Calculations on Ge1 Si3 [P2/m, monoclinic] with hybrid DFT (HSE06) yield a calculated bandgap of 0.75 eV. Calculations on O8 Sn1 Ti3 [C222, orthorhombic] with DFT (r2SCAN) yield a calculated bandgap of 2.80 eV. With HSEsol, we obtain for Ag1 Al1 Cd2 Te4 [I-42m, tetragonal] (at a pressure of 1.5 GPa) a calculated bandgap of 1.90 eV. Calculations on In2 S1 Se5 Y2 [Cm, monoclinic] with optB88-vdW yield a calculated bandgap of 0.39 eV. With hybrid DFT (HSE06), we obtain for RbCuZnSe2 [Cmme] a calculated bandgap of 2.80 eV. Calculations on 3R-silver aluminate (at a pressure of 12 GPa) with hybrid DFT (HSE06) yield a calculated bandgap of 3.02 eV. In experiments on AgAlO2 (R-3m) at ambient pressure, the optical gap is 3.6 eV (powder, diffuse reflectance). With GW (G0W0@HSE06), we obtain for In4AlAs5 [I-4] (on the lattice of In4AlP5) a calculated bandgap of 1.64 eV. With HISS+SOC, we obtain for Cu1 In1 Pt2 [I4/mmm, tetragonal] a calculated bandgap of 0.00 eV. With hybrid DFT (HSE06), we obtain for F3 N1 O4 Sn3 [R3, rhombohedral] (remark: doubtful: two programs disagree under PBEsol) a calculated bandgap of 3.02 eV. With HSE06+D3(BJ), we obtain for S2 Sb2 Se1 [R-3m, rhombohedral] (at a pressure of 3 GPa) a calculated bandgap of 0.40 eV. Experiment gives S2 Sb2 Se1 (alloy, Pnma) a band gap of 1.42 eV (film, optical transmission). With hybrid DFT (HSE06), we obtain for Al3 As5 Ga1 In1 [Imm2, orthorhombic] a calculated bandgap of 1.86 eV. Calculations on Nb1 Ru2 Ti1 [P4/mmm, tetragonal] ([100]–[001] shear strain: +3.6%) with hybrid DFT (HSE06) yield a calculated bandgap of 0.00 eV. With LDA (VWN), we obtain for Cl4 Cu2 Mg1 [P-42m, tetragonal] a calculated bandgap of 1.50 eV. With HSE12s, we obtain for RbTlI2O6 [Pm] a calculated bandgap of 4.23 eV. With DFT (LDA), we obtain for Hf2 N2 O1 [I4/mmm, tetragonal] a calculated bandgap of 1.78 eV. Calculations on In1 Mg2 Ru1 [Imm2, orthorhombic] with PBEsol+SOC yield a calculated bandgap of 0.00 eV. With hybrid DFT (HSE06), we obtain for F2 Se1 Th1 [Pmmn, orthorhombic] (lattice parameters set to ThSF2 values) a calculated bandgap of 3.43 eV. Calculations on RuB [P-6m2] with TM yield a calculated bandgap of 0.00 eV. Calculations on titanium digermanide (TiGe2) [I4/mmm, tetragonal] (lattice parameters set to MoGe2 values) with hybrid DFT (HSE06) yield a calculated bandgap of 0.00 eV. Experiment gives unstrained TiGe2 (Fddd) a band gap of 0 eV (metallic, no gap). Calculations on C1 Si7 [I-42m, tetragonal] (at a pressure of 2.5 GPa) with sX-LDA yield a calculated bandgap of 0.62 eV. With LDA (VWN), we obtain for Sb2 Sn1 Te4 [R-3m, rhombohedral] a calculated bandgap of 0.16 eV. Calculations on Cl1 Lu1 O4 Sb2 [P4/mmm, tetragonal] with r²SCANh+SOC yield a calculated bandgap of 1.82 eV. Calculations on Al1 In1 S6 Si2 [Cm, monoclinic] with HSEsol yield a calculated bandgap of 1.90 eV. With hybrid DFT (HSE06), we obtain for Al3As2Sb [Imm2] a calculated bandgap of 1.68 eV. Calculations on Ga1 Ni2 Zn1 [P4/mmm, tetragonal] with r²SCAN+rVV10 yield a calculated bandgap of 0.00 eV. With HISS, we obtain for PdNiSi2 [P4/mmm] a calculated bandgap of 0.00 eV. Calculations on As2 Cu1 Ga3 Te2 [P-4m2, tetragonal] with hybrid DFT (HSE06) yield a calculated bandgap of 0.95 eV. Calculations on Cd3 Mg1 S1 Se3 [Pm, monoclinic] with HISS yield a calculated bandgap of 2.43 eV. With HISS+SOC, we obtain for Cd2ZnS3 [P3m1] a calculated bandgap of 2.74 eV. With RS-DDH, we obtain for B1 silver chloride (+0.8% [111] uniaxial strain) a calculated bandgap of 2.87 eV. As measured, unstrained AgCl (face-centred cubic, Fm-3m) has a band gap of 3.3 eV. With hybrid DFT (HSE06), we obtain for Ag1 Cu1 N2 Ti4 Zr2 [I4/mmm, tetragonal] a calculated bandgap of 0.00 eV. With LAK, we obtain for Rb1 S2 Tl3 [P-4m2, tetragonal] (at a pressure of 0.5 GPa) a calculated bandgap of 0.22 eV.